We ran r2SCANh on Cu2Cs3I5 [Pnma, orthorhombic] (structure relaxed with r2SCAN+rVV10) and found that its calculated band gap is 3.8 eV. Measurements on it find an optical gap of 4.25 eV (as the lowest-energy peak, at 10 K, by photoluminescence excitation spectroscopy, on a single crystal).
We ran RPBE on VMg2BiO6 [Pnma, orthorhombic] and found that its ΔEf is -2.2 eV atom⁻¹.
When NaVSi2O6 [C2/c] is calculated with B3LYP, the spin magnetic moment of V is 1.52 μB.
When pyrite-type osmium diselenide is calculated with HSEsol, the calculated smallest direct band-gap energy Eg,dir is 0.87 eV.
When tetragonal yttrium orthophosphate is calculated with r2SCANh, the calculated band gap is 7.6 eV. In experiments on it, the optical gap is 8.55 eV (powder, 7 K, exciton peak in VUV luminescence excitation spectrum).
We ran PBE0 on layered LiCoO2 [R-3m] and found that its calculated band gap is 5.1 eV.
We ran HSE06 on Zr5Ge3 [P63/mcm] and found that its a-axis length is 8.064 angstrom and its c-axis lattice parameter is 5.582 angstrom. In the lab, Zr5Ge3 (P63/mcm) shows a = 7.99 Å.
When YAB (YAl3(BO3)4) [R32] is calculated with r2SCAN+D3, the ΔEf is -3.1 eV atom⁻¹.
When bütschliite K2CaC2O6 is calculated with MS2, the a-axis length is 5.379 angstrom and the c-axis lattice parameter is 18.162 angstrom. In experiments on it, a = 5.382, c = 18.156 Å (bütschliite).
We ran vdW-DF3-opt2 on infinite-layer NiLaO2 and found that its cell volume per atom is 13 Å³ per atom.
We ran vdW-DF-cx on Os2CsO6 [Fd-3m, cubic] and found that its magnetization M is 0.0 Bohr magnetons per atom.
We ran HSEsol on ScCo2 [Fd-3m] and found that its spin magnetic moment of Sc is 0.40 μB and its spin magnetic moment of Co is 1.89 μB.
When magnesium indium sulfide [Imma, orthorhombic] is calculated with revPBE+D3, the ΔEf is -0.9 eV atom⁻¹.
When Bi2Ba3TeO9 [P-3c1, trigonal] (based on the r2SCAN crystal structure) is calculated with PBE0, the calculated band gap is 3.8 eV.
We ran PBE0 on alpha-BeCl2 [Ibam] and found that its calculated band gap is 8.4 eV.
When lithium metasilicate [Cmc21, orthorhombic] is calculated with HSEsol, the ΔEf is -2.7 eV atom⁻¹. Experiment gives it a formation enthalpy of -1648.1 kJ/mol (298 K).
We ran PBE on rock-salt europium(II) telluride (remark: the same as without the splitting, since it is a metal in PBE) and found that its highest Γ-point phonon frequency including LO-TO splitting is 109 1/cm. Experimentally, EuTe (phase not stated) has a zone-centre LO phonon of 145 cm⁻¹ (1.8 K, resonant Raman scattering).
When alpha-magnesium bismuthide [P-3m1, trigonal] is calculated with PBE0, the calculated band gap is 0.7 eV. Experimentally, Mg3Bi2 (amorphous) has an optical gap of 0.26 eV (film, 85 K, as deposited, unannealed, optical absorption).
We ran RPBE on La2Ti2O7 [P21] and found that its static k value is 57. Measurements on La2Ti2O7 (P21) find a static permittivity of 50 (ceramic).
When rock-salt lithium chloride [Fm-3m, cubic] is calculated with revPBE+D3, the a-axis length is 5.007 angstrom. Measurements on it find a = 5.13 Å (cF8).
When barium zinc oxysulfide [Cmcm, orthorhombic] is calculated with PBEsol, the ΔEf is -1.9 eV atom⁻¹.
When potassium metavanadate [Pbcm, orthorhombic] is calculated with r2SCAN, the optical permittivity ε_opt is 3.15.
We ran revTPSS on Re3B [Cmcm, orthorhombic] (remark: from a calculation that gave no moduli) and found that its elastic modulus C11 is 636 GPa, its elastic modulus C12 is 288 GPa, its elastic modulus C13 is 279 GPa, its elastic modulus C33 is 612 GPa, its elastic modulus C44 is -30.2 GPa and its elastic modulus C66 is 254 GPa.
We ran MS2 on yellow-phase cesium tin triiodide [Pnma, orthorhombic] and found that its cell volume per atom is 46 Å³ per atom. Experiment gives CsSnI3 (Pnma) a volume of 43.59 Å³/atom (300 K, diffraction).
When CdYCsSe3 [Cmcm, orthorhombic] is calculated with r2SCANh, the ΔEf is -1.7 eV atom⁻¹.
We ran r2SCAN on palladium iodate [Pbca, orthorhombic] and found that its calculated band gap is 1.4 eV.
We ran HSE06 on KSi2P3 [C2/c, monoclinic] (based on the r2SCAN crystal structure) and found that its calculated smallest direct band-gap energy Eg,dir is 1.77 eV.
When rock-salt lanthanum monotelluride is calculated with vdW-DF-cx, the cell volume per atom is 33 Å³ per atom. In experiments on it, the volume is 33.22 Å³/atom (diffraction).
We ran OFR2 on Tl2Hg3S4 [C2/c] and found that its a-axis length is 11.598 angstrom, its b lattice parameter is 6.696 angstrom, its c-axis lattice parameter is 13.082 angstrom and its lattice angle β is 114.68 deg.
When fluorite cerium(IV) oxide is calculated with r2SCAN+D4, the νTO(Γ) is 271 1/cm. Measurements on it find a zone-centre TO phonon of 283 cm⁻¹ (fluorite, ceramic, F1u mode, IR reflectivity fit).
We ran rVV10 on beta-silver(I) iodide and found that its calculated band gap is 1.1 eV. Experimentally, it has a band gap of 2.8 eV.
When Ni3P [I-4] is calculated with MACE-MPA-0 (a learned potential that was trained on PBE), at its own relaxed structure and not DFT's, the ΔEf is -0.4 eV atom⁻¹. As measured, Ni3P (I-4) has a formation enthalpy of -52.4 kcal/mol (298 K).